Calculated properties

According to DFT-PBEsol, AlInN₄Sc₂ (P4/mmm, no. 123) has an a of 3.144 angstrom, a c-axis length of 8.895 angstrom, a ρ of 5.435 g cm⁻³ and an average nearest-neighbor distance of 2.104 angstrom.

At the DFT-r2SCAN level, NbSi₄Ti (C2/m, no. 12) shows an a of 13.80 angstrom, a cell parameter along the b axis of 3.530 angstrom, a c-axis length of 7.174 angstrom, a ρ of 4.810 g cm⁻³, an average nearest-neighbor distance of 2.491 angstrom and a lattice angle β of the conventional cell of 90.07 degrees.

According to rev-vdW-DF2, MoS₂Te₂W (P3m1, no. 156) (+1.6% axial strain in the [11̄00] direction) has an a of 3.386 angstrom, a c-axis length of 13.24 angstrom, a ρ of 7.641 g cm⁻³, an average nearest-neighbor distance of 2.532 angstrom, a d_min(Mo–first shell) of 2.436 angstrom and a longest Mo–neighbour distance in the first coordination sphere of 2.728 angstrom.

According to DFT-PBE, Co₂Fe₂Ge₂Y (Pnnm, no. 58) has an a of 6.692 angstrom, a cell parameter along the b axis of 7.596 angstrom and a c-axis length of 3.998 angstrom.

At the DFT-PBE level, Bi4O4SeTe (C2/m) (+1.5% uniaxial strain along [001]) shows an a of 13.20 angstrom, a cell parameter along the b axis of 3.954 angstrom, a c-axis length of 8.070 angstrom, a ρ of 9.137 g cm⁻³, an average nearest-neighbor distance of 2.552 angstrom and a d_min(O–first shell) of 2.344 angstrom.

At the DFT-r2SCAN level, N₂TaV (P3m1, no. 156) (-2% axial strain in the [0001] direction) shows an a of 3.549 angstrom, a c-axis length of 12.39 angstrom, a ρ of 9.580 g cm⁻³, an average nearest-neighbor distance of 2.005 angstrom, a d_min(V–first shell) of 1.925 angstrom and a longest V–neighbour distance in the first coordination sphere of 2.100 angstrom.

At the PBE+D3(BJ) level, tetragonal BiOCl (P4/nmm) (at 6 GPa) shows an a of 3.847 angstrom, a c-axis length of 6.979 angstrom, a ρ of 8.374 g cm⁻³, an average nearest-neighbor distance of 2.534 angstrom, a d_min(O–first shell) of 2.302 angstrom and a longest O–neighbour distance in the first coordination sphere of 2.302 angstrom. When BiOCl (bismoclite, P4/nmm) at ambient pressure is measured, a = 3.89, c = 7.37 Å. When BiOCl (tetragonal, P4/nmm) at ambient pressure is measured, the density is 7.72 g/cm³ (298 K).

At the DFT-PBEsol level, Au (Fm3̄m, no. 225) (pressurized to 7.5 GPa) shows an a of 4.030 angstrom, a ρ of 19.98 g cm⁻³, an average nearest-neighbor distance of 2.850 angstrom, a d_min(Au–first shell) of 2.850 angstrom, a longest Au–neighbour distance in the first coordination sphere of 2.850 angstrom and a (V − V0)/V0 of -3.739 %. Experimentally, Au (fcc, Fm-3m) at ambient pressure has a = 4.07 Å (298 K). Experimentally, Au (native gold, Fm-3m) at ambient pressure has a density of 19.3 g/cm³.

According to PBE+U, K₂Mn₃Na₂O₆ (P1̄, no. 2) has an a of 4.643 angstrom, a cell parameter along the b axis of 6.173 angstrom and a c-axis length of 8.384 angstrom.

According to DFT-PBE, AlO₆Pb₂Ta (P4/mmm, no. 123) (pressurized to 8 GPa) has an a of 3.936 angstrom, a c-axis length of 7.778 angstrom, a ρ of 9.898 g cm⁻³, an average nearest-neighbor distance of 2.075 angstrom and an average Al-site bond length (6 nearest neighbors) of 1.948 angstrom.

According to DFT-PBEsol, Sc5InN6 (P4/mmm) has an a of 3.181 angstrom, a c-axis length of 13.57 angstrom, a ρ of 5.124 g cm⁻³ and an average nearest-neighbor distance of 2.224 angstrom.

According to DFT-PBE, Co₂RuSi₆ (Immm, no. 71) has an a of 3.800 angstrom, a cell parameter along the b axis of 5.642 angstrom, a c-axis length of 11.41 angstrom, a ρ of 5.261 g cm⁻³ and an average nearest-neighbor distance of 2.340 angstrom.

According to DFT-PBE, Cl₂LiNaO₈ (Amm2, no. 38) (-2.4% equibiaxial strain in (100)) has an a of 7.053 angstrom, a cell parameter along the b axis of 6.646 angstrom, a c-axis length of 6.755 angstrom, a ρ of 2.400 g cm⁻³, an average nearest-neighbor distance of 1.592 angstrom and a d_min(Li–first shell) of 2.152 angstrom.

According to PBE+D3(BJ), Se₂Si (Ibam, no. 72) (-0.75% equibiaxial strain in (100)) has an a of 5.878 angstrom, a cell parameter along the b axis of 9.395 angstrom, a c-axis length of 5.794 angstrom, a ρ of 3.861 g cm⁻³, an average nearest-neighbor distance of 2.294 angstrom and a d_min(Si–first shell) of 2.294 angstrom. In experiments on Se2Si (Ibam), a = 5.998, b = 9.669, c = 5.851 Å (diffraction, on the paper's own axes). In experiments on unstrained Se2Si (Ibam), the density is 3.65 g/cm³.

According to DFT-PBEsol, a sheet of MoS₃Se₃W₂ has an a of 3.207 angstrom, a cell parameter along the b axis of 16.63 angstrom, an average nearest-neighbor distance of 2.432 angstrom, a separation of the outermost nuclei along the surface normal of 3.423 angstrom, a d_min(W–first shell) of 2.384 angstrom and a longest W–neighbour distance in the first coordination sphere of 2.532 angstrom.

According to DFT-PBE, La₅O₉Y (P3m1, no. 156) has an a of 3.898 angstrom, a c-axis length of 18.39 angstrom, a ρ of 6.362 g cm⁻³, an average nearest-neighbor distance of 2.402 angstrom, a d_min(La–first shell) of 2.339 angstrom and a longest La–neighbour distance in the first coordination sphere of 2.698 angstrom.